Simulation summary

GGA-PBE run on SiO2 (Ima2, orthorhombic) finished: longest center-to-vertex distance in the Si coordination polyhedron = 1.640 Å
SevenNet-0 (machine-learned potential) run on HfTi3NbN5 (R3m, rhombohedral), +1% (0001) biaxial strain finished: atomic volume = 10.4 Å³ per atom
WC run on Sc3Y2Al3N8 (Cm, monoclinic) finished: calculated bandgap = 0.86 eV
GGA-PBEsol run on CuCoAl2 (P4/mmm, tetragonal) finished: atomic volume = 12.0 Å³ per atom
GGA-PBEsol run on MgZnO2 (C2/m, monoclinic) finished: atomic volume = 9.5 Å³ per atom
DFT-LDA run on LiAlPCl (R3m, rhombohedral) finished: crystallographic density Dx = 1.975 g/cc, mean nearest-neighbour distance = 2.282 Å, unit-cell edge length a = 4.059 Å, c-axis lattice parameter = 17.74 Å, average nearest-neighbor distance at the 4-coordinate Cl site = 2.560 Å
optB86b-vdW run on Ca2ZrTiO6 (I4/m) (remark: doubtful: it includes the strain energy of another functional's geometry) finished: enthalpy of formation = -3.45 eV atom⁻¹
r²SCAN run on SiGe (P-6m2), +1.6% biaxial strain in the (0001) plane finished: strain perpendicular to the (0001) plane = -0.387 %
GGA-PBE run on BiSbO4 (Cmmm), +0.8% uniaxial strain along [001] (remark: without LO-TO splitting) finished: highest-frequency Γ mode without LO–TO splitting = 662 1/cm [measured: unstrained BiSbO4 (C2/c): highest zone-centre phonon = 783 cm⁻¹ (powder, Raman)]
PBE+D3(BJ) run on WMoN2Cl2 (P-6m2, hexagonal), 5 GPa finished: atomic volume = 13.0 Å³ per atom
HSE06@PBE run on hexagonal WO3 (P6/mmm) finished: calculated bandgap = 2.21 eV [measured: WO3 (hexagonal, P6/mmm): optical gap = 3.17 eV (nanostructure, hydrothermal nanosheet film grown with 20% ethanol, UV-Vis Tauc plot)]
GGA-PBEsol run on InSbSeTe2, two-dimensional crystal finished: electron affinity χ = 4.98 eV